First-principles data

formula  space group  case  measured  theory  remark  result
YNiIr4  P-6m2  -  -  r²SCAN  -  total magnetic moment per atom 0.00 μB/atom
trigonal LaAlTeO6  P312  -  -  HSE  -  cell volume per atom 12.9 Å³/atom
α-MnTe  P6_3/mmc  -  density 6 g/cm³ (hexagonal, 298 K), cohesive energy 585 kJ/mol (heats of formation)  r2SCAN+rVV10  -  volumetric mass density 6.30 g/cm3; cohesive energy 3.54 eV per atom
Sr5Fe4O10  I4/mmm  -  -  r2SCAN+U  -  largest atomic magnetic moment 3.73 Bohr magnetons; saturation magnetisation μ_0M_s 0.00 T; lowest energy among non-FM spin configurations, referenced to FM -140 meV per magnetic atom
trigonal CdAl3P3Se  P3m1  -  -  r2SCAN+rVV10  -  ΔHf -0.69 eV per atom
rhombohedral AlP3O9  R32  -  AlP3O9 (P21/c): volume 13.98 Å³/atom (296 K, diffraction)  r²SCAN  -  cell volume per atom 15.5 Å³/atom
triclinic Pb2Fe3O6Cl  P-1  -  -  r2SCAN+U  the magnetic order is undecided  total magnetic moment per atom 0.42 μB/atom
rhombohedral MnIn2GaO6 (manganese indium gallium oxide)  R3m  -  -  r²SCAN  -  total magnetic moment per atom 0.00 μB/atom
tetragonal NpOSe  P4/nmm  -  -  r²SCAN  -  volumetric mass density 10.38 g/cm3; energy above the convex hull of competing phases -69 meV atom⁻¹; cohesive energy 5.99 eV per atom; Fermi-level density of states 0.06 per eV per atom
CsFeF4  P4/mmm  -  -  r2SCANh  -  total magnetic moment per atom 0.00 μB/atom
rhombohedral CaPtF6 (calcium platinum fluoride)  R-3  -  volume 14.64 Å³/atom (diffraction)  r²SCAN  -  cell volume per atom 14.7 Å³/atom
monoclinic ZnMnFeO4 (zinc manganese iron oxide)  C2/c  -  -  r2SCAN+U  -  volumetric mass density 5.30 g/cm3; energy above the convex hull of competing phases 7 meV atom⁻¹
orthorhombic Li2CrHO2  Imm2  -  -  r²SCAN  -  volumetric mass density 3.34 g/cm3; cohesive energy 4.18 eV per atom
tetragonal UPdAs2 (uranium palladium arsenide)  P4/nmm  -  ordered moment 1.69 μB (for U, at 8.7 K, by neutron diffraction)  r²SCAN  -  largest atomic magnetic moment 1.92 Bohr magnetons; absolute spin polarisation at the Fermi level 54 %
tetragonal CuBS2  I-42d  -  -  GGA-PBEsol  -  direction-averaged CLTE (PBEsol, full QHA, T = 300 K) 7.7 ppm/K; magnitude ratio of negative to positive mode contributions to the CTE at 300 K (PBEsol) 0.0 %
orthorhombic CsAuBiAs (cesium gold bismuth arsenide)  Cmc2_1  -  -  r2SCAN+rVV10  -  ΔHf -0.33 eV per atom
monoclinic NbSe2Br2  C2/m  -  -  rev-vdW-DF2  -  calculated minimum direct band gap 0.70 eV
tetragonal Sr-Pt-Sn compound SrPtSn3  I4mm  -  -  GGA-PBE  -  cell volume per atom 27.0 Å³/atom
cubic Gd-Ir compound GdIr  Pm-3m  -  -  r²SCAN  -  largest atomic magnetic moment 7.10 Bohr magnetons; saturation magnetisation μ_0M_s 1.95 T; absolute spin polarisation at the Fermi level 1 %; lowest energy among non-FM spin configurations, referenced to FM 45 meV per magnetic atom
Ag7Br9  Imm2  -  -  HSEsol  -  total magnetic moment per atom 0.00 μB/atom
monoclinic Sn3Ge2O10  P2_1/c  compare: mixture  -  GGA-PBE  -  volume per atom (PBE) 11.23 Å³/atom; formation energy (DFT-PBE) -1.546 eV per atom
rhombohedral Nd2Fe14Co3C3 (neodymium iron cobalt carbide)  R-3m  -  -  r²SCAN  -  volumetric mass density 7.58 g/cm3; energy above the convex hull of competing phases 112 meV atom⁻¹; Fermi-level density of states 0.55 per eV per atom
Lu2Ge2As2Se3  P-3m1  -  -  r2SCAN+D4  -  cell volume per atom 26.0 Å³/atom
hexagonal KCrH3 (potassium chromium hydride)  P6_3/mmc  -  -  r²SCAN  the magnetic order is undecided  largest atomic magnetic moment 2.81 Bohr magnetons; saturation magnetisation μ_0M_s 0.00 T; absolute spin polarisation at the Fermi level 0.0 %; lowest energy among non-FM spin configurations, referenced to FM -2 meV per magnetic atom
orthorhombic TbMnCrO6 (terbium manganese chromium oxide)  Cmcm  -  -  r2SCAN+U  -  cell volume per atom 11.2 Å³/atom
trigonal CaMg2N2 (calcium magnesium nitride)  P-3m1  -  -  r2SCAN+rVV10  -  total magnetic moment per atom 0.00 μB/atom
monoclinic CuMg3Ni2O6 (copper magnesium nickel oxide)  C2/m  -  -  r2SCAN+U  -  volumetric mass density 5.20 g/cm3; energy above the convex hull of competing phases 50 meV atom⁻¹
monoclinic CsBa2I5 (cesium barium iodide)  P2_1/c  -  -  r2SCAN+rVV10  -  cell volume per atom 45.1 Å³/atom
FeNiSb2  Pmma  -  -  r²SCAN  -  ΔHf -0.09 eV per atom
tetragonal U-Rh-Ga compound URhGa5  P4/mmm  -  -  r²SCAN  -  volumetric mass density 9.05 g/cm3; energy above the convex hull of competing phases -37 meV atom⁻¹; cohesive energy 4.13 eV per atom; Fermi-level density of states 0.38 per eV per atom
monoclinic Ca4MgCdSb4 (calcium magnesium cadmium antimonide)  Cm  -  -  r²SCAN  -  volumetric mass density 4.33 g/cm3; energy above the convex hull of competing phases 0 meV atom⁻¹; cohesive energy 3.15 eV per atom
tetragonal Lu2O2IF  P4/nmm  -  -  HSEsol  -  calculated E_gap 4.08 eV